Calculated properties

| Compound | Symmetry | System | lab value | Method | Remark | Result |
|---|---|---|---|---|---|---|
| half-Heusler MgNiSb | - | - | - | DFT (r2SCAN) | - | net magnetization 0.00 μ_B/atom |
| tetragonal LaScGe (lanthanum scandium germanide) | P4/nmm | (001) surface | - | DFT (r2SCAN) | - | work function Φ 2.47 eV |
| ZnAl2Se4 | I-4 | (102) surface | - | r²SCAN+rVV10 | - | surface energy σ 0.75 J/m2 |
| orthorhombic BiPd<sub>2</sub>RhTe<sub>2</sub> (bismuth palladium rhodium telluride) | Pnma | (001) surface, slab: large | - | RPBE | - | H adsorption energy (RPBE) 0.02 eV; S adsorption energy (RPBE) 0.26 eV; RPBE adsorption energy difference E<sub>ads</sub>(H) − E<sub>ads</sub>(S) -0.23 eV |
| rhombohedral Ni<sub>3</sub>Al<sub>2</sub>Sb<sub>2</sub> (nickel aluminum antimonide) | R-3m | - | - | DFT (PBEsol) | - | modulus of rigidity (G) 34 GPa; elastic modulus 87 GPa |
| rhombohedral Al<sub>20</sub>F<sub>2</sub>Mg<sub>2</sub>Na<sub>4</sub>O<sub>33</sub>(0001) | R-3m | - | - | DFT (r2SCAN) | - | ionization potential (IP) 5.89 eV |
| orthorhombic Sc<sub>3</sub>ZrN<sub>4</sub> (scandium zirconium nitride) | Cmmm | - | - | r²SCAN+rVV10 | - | bulk modulus B 230 GPa |
| orthorhombic As<sub>16</sub>In<sub>14</sub>LiMgMn(111) | Fmm2 | - | - | DFT (r2SCAN) | on the MgIn3As4 side of (111), with the saddle 0.14 eV below the gas | dissociative adsorption barrier of gas-phase H<sub>2</sub>O (r2SCAN) 0.00 eV |
| monoclinic SrNb<sub>2</sub>O<sub>6</sub> (strontium metaniobate) | P2<sub>1</sub>/c | - | band gap = 4.18 eV (powder, UV-vis diffuse reflectance absorption edge) | hybrid DFT (HSE06) | - | computed minimum direct energy gap 4.53 eV; computed E<sub>g</sub>^SOC 4.53 eV |
| cubic ordered Sc<sub>0.0625</sub>Ga<sub>0.9375</sub>N | I-43m | - | - | hybrid DFT (HSE06) | - | volume 11.6 Å3/atom |
| hexagonal ThFe<sub>5</sub> intermetallic | P6/mmm | - | - | DFT (r2SCAN) | - | bulk modulus B 129 GPa |
| triclinic Nb<sub>7</sub>O<sub>32</sub>SiSnV<sub>7</sub> | P1 | - | - | r²SCAN+U | - | calculated density 5.40 g cm⁻³; energy above the convex hull of competing phases 76 meV per atom |
| Hf2W3Al | P63/mmc | (11-21) surface | - | DFT (r2SCAN) | - | surface energy σ 2.77 J/m2 |
| trigonal BiAlTe<sub>2</sub> (bismuth aluminum telluride) | P-3m1 | (11-21) surface | - | r²SCAN+rVV10 | perhaps lowered by a distortion | surface energy σ 0.20 J/m2 |
| monoclinic I<sub>2</sub>TaTe<sub>2</sub>(021) | C2/m | - | - | r²SCAN+rVV10 | - | surface energy σ 0.17 J/m2 |
| Nb6Si2O11 | C2/m | - | - | DFT (r2SCAN) | - | net magnetization 0.00 μ_B/atom |